According to GGA-PBE, potassium hexabromoselenate(IV) (space group No. 225) has a calculated Eg (direct) of 1.963 eV.
At the PET-MAD-S 1.6 (machine-learned potential) level, the hafnium zirconium carbide HfZr3C4 (space group No. 123) (+1% biaxial strain in the (001) plane) shows a ΔE vs. the undeformed cell of 3.970 meV/atom and a ⟨σ∥⟩ (tension positive) of 4.797 GPa.
According to WC, a nanosheet of TlGaSSe (remark: doubtful) has an E_vac − E_CBM of 5.32 eV.
According to MACE-MPA-0 (machine-learned potential), beta-trisilicon tetranitride has an average volume per atom of 10.6 A^3/atom. Measurements on Si3N4 (P63/m) find a volume of 10.39 Å³/atom (150 K, diffraction).
According to GGA-PBE, the potassium rubidium cobalt fluoride KRbCo2F6 (space group No. 225) has a density of 4.196 g/cm3, a mean NN distance of 2.237 Å, a length of lattice vector a of 8.263 Å and an avg. NN distance at the Co site (6 neighbors) of 2.066 Å.
At the GGA-PBE level, the lanthanum ruthenium aluminum oxide La2RuAlO6 (space group No. 87) (remark: doubtful: it includes the strain energy of another functional's geometry) shows an enthalpy of formation of -2.64 eV atom⁻¹.
At the HSE level, the tantalum vanadium molybdenum oxide TaVMoO8 (space group No. 8) (-2% uniaxial strain along [001]) shows a calculated Eg (direct) of 2.866 eV.
According to LAK, Ta2Ru3Ni3 (space group Pmmm) has an enthalpy of formation of -0.26 eV atom⁻¹.
At the HSE level, AuSbS2 (space group No. 15) (on the lattice of AgSbS2) shows a calculated Eg (direct) of 1.608 eV.
According to SevenNet-l3i5 (machine-learned potential), the platinum nickel germanide PtNiGe (space group No. 119) (-1.5% biaxial strain in the (001) plane) has a ΔE vs. the undeformed cell of 1.043 meV/atom and a ⟨σ∥⟩ (tension positive) of -0.845 GPa.
According to PBE+U, the cesium calcium vanadium fluoride CsCaVF6 (space group No. 74) has an enthalpy of formation of -3.58 eV atom⁻¹.
According to GGA-PBE, Ca2ZrHfO6 (space group I4/m) has an average volume per atom of 13.3 A^3/atom.